According to DFT (PBE), Na2Te (I4/mmm) has a static k value of 8. At the DFT (PBEsol) level, a neutral N vacancy (next to 2 Al, 1 Ga and 3 Y) in monoclinic Al2 Ga1 In2 N8 Y3 (Cm) (32-atom cell) shows an average nearest-neighbor outward relaxation at the defect site of 0.030 Å and a maximum displacement of a host atom from its unrelaxed position of 0.353 Å. At the DFT-LDA level, rhombohedral Fe1 Ni1 Si4 (R-3m) shows a theoretical band gap Eg of 0.0 eV. At the HSE06 hybrid DFT level, a neutral La vacancy (7-fold site) in monoclinic La2 O9 Si1 Ti2 (C2/m) (28-atom cell) shows a theoretical ε(lowest unoccupied) − ε(highest occupied) of 0.000 eV, a net spin magnetic moment per cell of 3 μB and a largest atomic spin magnetic moment of 0.691 μB. According to DFT-LDA, substitutional Hf on the Ti site in orthorhombic Ti1 W1 (Cmmm) (25% Hf) has a cell parameter a of 3.139 Å, a length of lattice vector b of 4.527 Å, a c lattice constant of 4.449 Å, a mean dopant–neighbour distance over the 8 closest atoms of 2.738 Å and a relative change in volume per atom of 3.473 %. According to DFT (PBEsol), substitutional C on the N site (next to 3 Nb and 3 Ta) in hexagonal ordered Ta0.25Nb0.75N (P-6m2) (1 in 16) has a cell parameter a of 2.962 Å, a c lattice constant of 11.00 Å, a mean dopant–neighbour distance over the 6 closest atoms of 2.186 Å and a relative change in volume per atom of 0.218 %. According to PBE0, cooperite (platinous sulfide) has a theoretical largest gap near EF of 2.331 eV and a theoretical ε(lowest unoccupied) − ε(highest occupied) of 2.331 eV. Experimentally, it has a band gap of 0.64 eV (thermal gap). According to r²SCAN+D3(BJ), a 2D slab of trigonal S1 Se1 W1 (P-3m1) (1 layer) has a theoretical direct gap Eg,dir of 1.844 eV. Experiment gives S1 Se1 W1 (alloy, P63/mmc) an optical gap of 1.77 eV (1 layer, micro-photoluminescence peak).